{"formula": "cubic CuRbF3", "xc": "PBEsol", "average volume per atom [Å³ per atom]": 13}
{"formula": "RuFeP", "sg": "No. 38", "xc": "PBE", "average volume per atom [Å³ per atom]": 13}
{"formula": "Al2In", "sg": "No. 139", "case": "under an applied pressure of 8 GPa", "xc": "PBEsol", "average volume per atom [Å³ per atom]": 18}
{"formula": "Sn2GeSi", "sg": "No. 156", "case": "ε_[0001] = +3%, uniaxial", "xc": "GFN1-xTB (tight binding)", "average volume per atom [Å³ per atom]": 28}
{"formula": "Ta2O5", "sg": "Pmmn", "experimental value": "Ta2O5 (Pmmm): volume = 12.73 Å³/atom (diffraction)", "xc": "LDA", "average volume per atom [Å³ per atom]": 13}
{"formula": "CuRbO", "sg": "No. 139", "case": "initial structure: I-4m2", "experimental value": "volume = 22.04 Å³/atom (diffraction)", "xc": "MACE-MPA-0 (machine-learned potential)", "average volume per atom [Å³ per atom]": 23}
{"formula": "ZnAu2GeS4", "sg": "No. 121", "xc": "SevenNet-l3i5+D3(BJ) (machine-learned potential)", "average volume per atom [Å³ per atom]": 21}
{"formula": "SiGeP2O", "sg": "No. 4", "case": "under biaxial strain of +1.5% in the (010) plane", "xc": "SevenNet-l3i5+D3(BJ) (machine-learned potential)", "average volume per atom [Å³ per atom]": 17}